Compound & Symmetry & Case & Functional & Remark & Highest-frequency Γ mode without LO–TO splitting [cm⁻¹] & expt. \\
\hline
orthorhombic InGaAl₂P₄ & Pmm2 & - & PBEsol & without LO-TO splitting & 431 & - \\
tetragonal MgZn₄Se₂Te₃ & I4̄m2 & - & PET-MAD-S 1.6 (machine-learned potential) & without LO-TO splitting & 311 & - \\
trigonal MnVP₂ & P3̄m1 & - & PET-OMat-S (machine-learned potential) & without LO-TO splitting & 384 & - \\
boron nitride & - & freestanding sheet, biaxial in-plane strain ε = +2.25% & MACE-MPA-0 (machine-learned potential) & without LO-TO splitting & 706 & - \\
L12 MgAg₃ & Pm3̄m & - & PBEsol & without LO-TO splitting & 227 & - \\
trigonal Al₄Se₃S & P3m1 & ε_[112̄0] = +1%, uniaxial & r2SCAN+D3(BJ)-ATM & without LO-TO splitting & 471 & - \\
wurtzite CdSe & P63mc & +1% uniaxial strain along [0001] & rev-vdW-DF2 & without LO-TO splitting & 175 & - \\
Sr2HfSnS6 & P-3m1 & - & MACE-MPA-0 (machine-learned potential) & without LO-TO splitting & 360 & - \\
trigonal SiGe₃ & P3m1 & - & LDA & without LO-TO splitting & 402 & - \\
In₃GaSe₃S & - & freestanding sheet, biaxial in-plane strain ε = +0.75% & PBEsol & without LO-TO splitting & 294 & - \\
trigonal Al₂Cu & P3̄m1 & - & PET-OMat-S (machine-learned potential) & without LO-TO splitting & 339 & - \\
monoclinic ScGaO₃ & Cm & same cell size and shape as InGaO₃ & MACE-MPA-0+D3(BJ) (machine-learned potential) & without LO-TO splitting & 675 & - \\
niobium(IV) selenide & - & freestanding sheet, uniaxially strained in-plane by +0.5%, normal to a shortest lattice vector & MACE-MPA-0 (machine-learned potential) & without LO-TO splitting & 288 & - \\
monoclinic V₂TaWC₄ & C2/m & - & PET-OMat-S (machine-learned potential) & without LO-TO splitting & 692 & - \\
ZnSnSb2 & I-42d & +1.6% uniaxial strain along [001], other dimensions held & PBEsol & without LO-TO splitting & 196 & - \\
cubic HfSi₅N₈ & F4̄3m & - & PBEsol & without LO-TO splitting & 1063 & - \\
cubic NaBeAs & F4̄3m & - & PBE & without LO-TO splitting & 425 & - \\
trigonal Ta₃Mo₂CrN₆ & P3m1 & - & MACE-MPA-0 (machine-learned potential) & without LO-TO splitting & 534 & - \\
tetragonal MgHgS₂ & P4̄m2 & - & PET-OMat-S (machine-learned potential) & without LO-TO splitting & 332 & - \\
bismuth(III) chloride & - & freestanding sheet, same cell size and shape as YCl₃ & SevenNet-0+D3(BJ) (machine-learned potential) & without LO-TO splitting & 253 & - \\
hexagonal SiGe & P6̄m2 & biaxial ε∥ = -1.5%, (101̄0) plane & LDA & without LO-TO splitting & 491 & Si0.5Ge0.5 (diamond-type random alloy, Fd-3m): highest zone-centre phonon = 490 cm⁻¹ (film, 300 K, Raman scattering) \\
rhombohedral Nb₄Se₃ & R3̄m & - & GFN1-xTB (tight binding) & without LO-TO splitting & 288 & - \\
rhombohedral La₄Y₂O₉ & R3 & (0001)-plane biaxial strain: +1%, cell clamped out of plane & PBEsol & without LO-TO splitting & 530 & - \\
In2Ga2SSe3 & P3m1 & - & PET-OMat-S+D3(BJ) (machine-learned potential) & without LO-TO splitting & 288 & - \\
cubic Pb₂LaNbO₆ & Fm3̄m & - & SevenNet-l3i5 (machine-learned potential) & without LO-TO splitting & 776 & - \\
2H-WSSe & - & biaxial ε∥ = -1%, (0001) plane & PBE+D3(BJ) & without LO-TO splitting & 420 & WSSe (Janus 2H-type monolayer, P3m1): highest zone-centre phonon = 423 cm⁻¹ (monolayer, 10 K, Raman) \\
trigonal Co₃NiSiGe & P3m1 & - & SevenNet-0 (machine-learned potential) & without LO-TO splitting & 340 & - \\
cubic HgSn₂ & Fm3̄m & - & MACE-MPA-0 (machine-learned potential) & without LO-TO splitting & 83 & - \\
cubic LuCu₂Li & Fm3̄m & - & PET-OMAD-S (machine-learned potential) & without LO-TO splitting & 328 & - \\
tetragonal Ni₆PbSb & P4/mmm & - & MACE-MPA-0 (machine-learned potential) & without LO-TO splitting & 215 & - \\
tetragonal HfSnSi₂O₈ & I4̄m2 & - & SevenNet-0+D3(BJ) (machine-learned potential) & without LO-TO splitting & 985 & - \\
orthorhombic RhCu₃ & Cmmm & biaxial ε∥ = +1.5%, (001) plane & PBEsol & without LO-TO splitting & 265 & - \\